[r2SCAN+rVV10] AlCu6Mo (P4/mmm, No. 123): heat of formation = 0.10 eV atom⁻¹
[DFT-HSE06] RuLiF6 (P312, No. 149), +2.4% biaxial strain in the (0001) plane: out-of-plane strain ε_⊥ for the (0001) orientation = -0.881 %
[PBE0-1/3] AlGaSSe2 (Cc, No. 9): theoretical direct gap E_g,dir = 4.573 eV, Hill shear modulus = 23.34 GPa, Young's modulus E in the Hill approximation = 56.68 GPa, ν_VRH = 0.214, longitudinal sound velocity v_l (polycrystalline) = 4.038 km s⁻¹, polycrystalline transverse sound velocity = 2.435 km s⁻¹
[rVV10] S (Cmcm, No. 63), at 6 GPa (remark: without LO-TO splitting): highest phonon wavenumber at q = 0 (without LO–TO splitting) = 717 cm^-1; vs expt.: S (orthorhombic S8, Fddd) at ambient pressure: highest zone-centre phonon 470 cm⁻¹ (powder, Raman)
[DFT-r2SCAN] AlIr2ZrY (I-4m2, No. 119), +2.4% uniaxial strain along [001] (remark: doubtful): elastic strain energy = 4.840 meV atom⁻¹
[TASK] ferroelectric orthorhombic HfO2: theoretical band-gap energy = 5.78 eV; vs expt.: HfO2 (phase not stated): band gap 5.5 eV (approximate)
[DFT-r2SCAN] InLu2F7 (Cmmm, No. 65): mass per unit volume = 6.082 g/cm^3, average nearest-neighbor distance ⟨d_NN⟩ = 2.249 Å, lattice constant a = 6.875 Å, b = 11.13 Å, lattice parameter c = 4.268 Å, mean interatomic distance between lutetium and its 7 nearest neighbouring atoms = 2.182 Å
[DFT-PBEsol] NiMg2N2 (C2/m, No. 12), +1.5% biaxial strain in the (001) plane: volume = 12.0 Å³/atom
[DFT-r2SCAN] Bi2In2S5O (P1), -2.25% biaxial strain in the (010) plane: lowest optical phonon frequency at Γ (imaginary shown as negative) = 40.46 cm^-1, mean electronic dielectric constant ε_∞ = 8.963, long-wavelength index of refraction (isotropic average) = 2.994
[MACE-MPA-0 (machine-learned potential)] ZrWTiN2 (Cc): heat of formation = -1.09 eV atom⁻¹
[DFT-HSE06] W2TiZrSi2 (P4mm, No. 99) (remark: doubtful: the cell is unstable against strain in DFT): C11 = 181.5 GPa, C12 = 273.1 GPa, C13 = 115.7 GPa, C33 = 384.8 GPa, C44 = 62.05 GPa
[MACE-MPA-0 (machine-learned potential)] HfGeO4 (Cmmm, No. 65), +2% biaxial strain in the (001) plane: elastic strain energy = 8.530 meV atom⁻¹, mean biaxial stress (tension positive) = 5.941 GPa